{"formula": "Mg3Hg12RuS16", "sg": "I-43m, cubic", "case": "(211) face", "xc": "r²SCAN", "remark": "perhaps lowered by a distortion", "specific surface energy [J/m^2]": 0.33}
{"formula": "CdCo16Ge7O32", "sg": "P-43m", "xc": "r2SCAN+U", "remark": "the magnetic order is undecided", "site magnetic moment (max.) [Bohr magnetons]": 2.66, "magnetization [T]": 0.55, "absolute spin polarisation at the Fermi level [%]": 100, "energy gain of the FM state over the most stable alternative spin configuration [meV per magnetic atom]": -11}
{"formula": "Er5Tl3", "sg": "I4/mcm, tetragonal", "case": "(102) face", "xc": "r2SCAN+rVV10", "specific surface energy [J/m^2]": 1.28}
{"formula": "pyrochlore bismuth stannate", "xc": "r²SCAN", "calculated density [g/cc]": 8.50, "energy relative to the most stable decomposition products [meV per atom]": 22, "crystal binding energy relative to isolated atoms [eV atom⁻¹]": 4.43}
{"formula": "Sr2Y2Hf2O9", "sg": "P-3c1, trigonal", "xc": "an estimate of Ce³⁺'s light (PBEsol ΔSCF and a learned potential's force constants, scaled to measurement)", "estimated photon energy of 5d → 4f emission from trivalent cerium [eV]": 2.76}
{"formula": "cadmium indium selenide", "sg": "I-42m, tetragonal", "expt.": "CdIn2Se4 (tetragonal pseudocubic, P-42m): density = 5.54 g/cm³", "xc": "r²SCAN", "calculated density [g/cc]": 5.35, "energy relative to the most stable decomposition products [meV per atom]": -24, "crystal binding energy relative to isolated atoms [eV atom⁻¹]": 3.02}
{"formula": "Bi2ZrO5", "sg": "Pnma, orthorhombic", "xc": "G0W0 with spin-orbit coupling", "theoretical electronic band gap [eV]": 2.30}
{"formula": "Sc2SeS2", "sg": "Fddd, orthorhombic", "xc": "r²SCAN", "V/N [Å³ per atom]": 22.4}